PBEsol run on GaInO3 [R-3, no. 148] finished: highest zone-centre vibration of the computed cell = 630.7 cm⁻¹
PBE run on α-tin monosulfide (010) surface, 8.0 Å thick film finished: electron affinity = 4.00 eV; vs measured: SnS (Pnma): electron affinity 3.65 eV (single crystal, 300 K, XPS and IPES)
PBE run on Zr4MoC5 [R-3m, no. 166], Se_C (site 3 of 3), 6.67% Se-doped finished: density of states within about 0.4 eV of the Fermi level = 0.176 states/eV per atom
WC run on MgZnO2 [R-3m, no. 166], V_O^×, 28 atoms per supercell finished: computed widest gap near the Fermi level = 2.478 eV, computed gap between filled and empty levels = 2.478 eV; vs measured: MgZnO2 (alloy, P63mc): band gap 4.5 eV (film)